Zr2SnS6 (P-3m1) (-1.2% biaxial strain in the (0001) plane) was studied in CAM-B3LYP, where its computed minimum direct band gap equals 5.186 eV.
Within r²SCAN+rVV10, Hg4SSe3 (P3m1) is found to have a computed bandgap energy of 0.0 eV.
Within rev-vdW-DF2, ZrS3 (P21/m) is found to have a V/N of 21 Å³ per atom.
BiLi7O6 (R3) was studied in DFT (r2SCAN), where its mass per unit volume equals 4.306 g/cm³, its mean nearest-neighbor separation equals 1.926 angstrom, its unit-cell edge length a equals 5.598 angstrom, its c-axis lattice parameter equals 15.07 angstrom and its average nearest-neighbor distance at the 6-coordinate Bi site equals 2.123 angstrom.
SrSn2Te3 (Immm) was studied in PET-OMat-S (machine-learned potential) (remark: without LO-TO splitting), where its highest Γ-point phonon frequency equals 142 cm-1.
Experimentally, PtCoO2 (R-3m) has a band gap of 0 eV (delafossite 3R, metallic, no gap). Within HISS, PtCoO2 (R-3m) is found to have a computed bandgap energy of 0.0 eV.
FeNi2O6Rh (R3) (R3 order with 50% unlike pairs) was studied in SevenNet-0 (machine-learned potential), where its ΘD (elastic) equals 443.5 K.
Sc5PSe4 (I4/m) was studied in MACE-MPA-0 (machine-learned potential), where its V/N equals 20 Å³ per atom.
Within r²SCAN+D3(BJ), NbPt2SSe5 (Cm) is found to have a computed bandgap energy of 0.0 eV.
AgAs2Na5 (R-3m) was studied in PET-OMat-S+D3(BJ) (machine-learned potential) (remark: without LO-TO splitting), where its highest Γ-point phonon frequency equals 227 cm-1.
Within MACE-MPA-0 (machine-learned potential), C4Cr2NbTa (P2/m) (remark: without LO-TO splitting) is found to have a highest Γ-point phonon frequency of 603 cm-1.
GeMn4SiV2 (I4mm) was studied in MACE-MPA-0 (machine-learned potential), where its formation enthalpy equals -0.4 eV/atom.